DFT results

Task: estimate the r²SCAN result for Na3CuTi3S8 (R-3m, No. 166).
Answer: site-projected magnetic moment of Cu 0.33 μB and site-projected magnetic moment of Ti -0.24 μB

Q: What does r²SCAN give for C1b MnPtSn?
A: The site-projected magnetic moment of Mn is 4.08 μB, the site-projected magnetic moment of Pt is 0.04 μB and the site-projected magnetic moment of Sn is -0.09 μB.
In experiments on it, the ordered moment is 3.52 μB (cubic half-Heusler, for Mn, 2 K, powder neutron diffraction).

Q: What does r²SCAN give for La6CmO12 (R-3, No. 148)?
A: The Cm magnetic moment is 4.64 μB.

Task: estimate the r2SCAN+U result for Cs3Tl2NpF9 (P-3m1, No. 164).
Answer: site-projected magnetic moment of Np 2.57 μB

Q: What does r²SCAN give for TlPu(SO4)2 (C2/m, No. 12)?
A: The site-projected magnetic moment of Pu is 4.49 μB.

Task: estimate the r2SCAN+U result for Tl3VF6 (R-3m, No. 166).
Answer: site-projected magnetic moment of V 1.54 μB

Q: What does r²SCAN give for VFe6Al (P4/mmm, No. 123)?
A: The site-projected magnetic moment of V is -1.65 μB and the site-projected magnetic moment of Al is -0.12 μB.

Q: What does r²SCAN give for LiCaRuF6 (P-31c, No. 163)?
A: The site-projected magnetic moment of Ru is 0.65 μB.

Task: estimate the r2SCAN+U result for KCdPuBr6 (P-31c, No. 163).
Answer: site-projected magnetic moment of Pu 4.81 μB

Q: What does r2SCAN+rVV10 give for spinel CuCr2Te4?
A: The site-projected magnetic moment of Cu is -0.10 μB, the site-projected magnetic moment of Cr is 3.07 μB and the site-projected magnetic moment of Te is -0.15 μB.
As measured, CuCr2Te4 (Fd-3m) has an ordered moment of 3.1118 μB (spinel, for Cr, 4.2 K, B site).

Q: What does r²SCAN give for V2MnCo9 (P4/mmm, No. 123)?
A: The site-projected magnetic moment of V is -1.26 μB and the site-projected magnetic moment of Mn is 3.52 μB.

Q: What does r²SCAN give for CrRh5Zn2 (I4/mmm)?
A: The site-projected magnetic moment of Cr is 2.57 μB.

Q: What does r²SCAN give for Cu3FeSe4 (P-43m, No. 215)?
A: The site-projected magnetic moment of Cu is -0.07 μB and the site-projected magnetic moment of Fe is 3.09 μB.

Task: estimate the r²SCAN result for NiPd2 (Pnma, No. 62).
Answer: site-projected magnetic moment of Ni 1.14 μB

Q: What does r²SCAN give for EuY(BO3)2 (R-3, No. 148)?
A: The site-projected magnetic moment of Eu is 5.98 μB.

Q: What does r²SCAN give for Pd4PtAu3 (I4/mmm, No. 139)?
A: The site-projected magnetic moment of Pd is 0.20 μB and the site-projected magnetic moment of Pt is 0.36 μB.

Task: estimate the r²SCAN result for Hf6FeSi2 (P-62m, No. 189).
Answer: site-projected magnetic moment of Fe 1.81 μB

Q: What does r²SCAN give for Cs2CuU3O12 (R-3m)?
A: The site-projected magnetic moment of Cu is 0.86 μB and the site-projected magnetic moment of U is 0.03 μB.

Task: estimate the r2SCAN+rVV10 result for Ag6MoBr12 (R-3, No. 148).
Answer: site-projected magnetic moment of Ag -0.07 μB and site-projected magnetic moment of Mo 0.88 μB

Task: estimate the r2SCAN+rVV10 result for FrUSe2 (P63/mmc).
Answer: site-projected magnetic moment of U 2.66 μB and site-projected magnetic moment of Se -0.04 μB

Task: estimate the r²SCAN result for GdF3 (Pnma, No. 62).
Answer: site-projected magnetic moment of Gd 6.89 μB

Task: estimate the r2SCAN+rVV10 result for UPu2Cl8 (C2/m).
Answer: site-projected magnetic moment of U -2.74 μB and site-projected magnetic moment of Pu 5.11 μB

Q: What does r2SCAN+rVV10 give for NaPb2CeTe4 (P2/m)?
A: The site-projected magnetic moment of Ce is 1.05 μB.

Q: What does r²SCAN give for NaSr2CmTi4O12 (P-42m, No. 111)?
A: The Cm magnetic moment is 6.52 μB.